Computed values

We ran DFT-r2SCAN on GeInO7ScSi (#1) and found that its V/N is 12.2 Å^3/atom.
We ran DFT-PBEsol on C3Si4Sn (#6) and found that its V/N is 13.4 Å^3/atom.
When Ta3VO8 (C222) is calculated with DFT-PBE (remark: doubtful), the V/N is 11.7 Å^3/atom.
When Al4CoRu3 (Im-3m) is calculated with DFT-r2SCAN, the V/N is 12.8 Å^3/atom.
We ran non-SCC DFTB (tight binding) on moganite (silicon(IV) oxide) and found that its V/N is 12.5 Å^3/atom. Experiment gives it a volume of 12.67 Å³/atom (298 K, diffraction).
When Nb3Au (Pm-3n) is calculated with r2SCAN+rVV10, the V/N is 17.9 Å^3/atom. Measurements on it find a volume of 17.73 Å³/atom (diffraction).
When Mg2GeSnN4 (Pc) is calculated with DFT-PBE, the V/N is 13.2 Å^3/atom.
When GeO4Si (#65) is calculated with MACE-MPA-0 (machine-learned potential), the V/N is 8.9 Å^3/atom.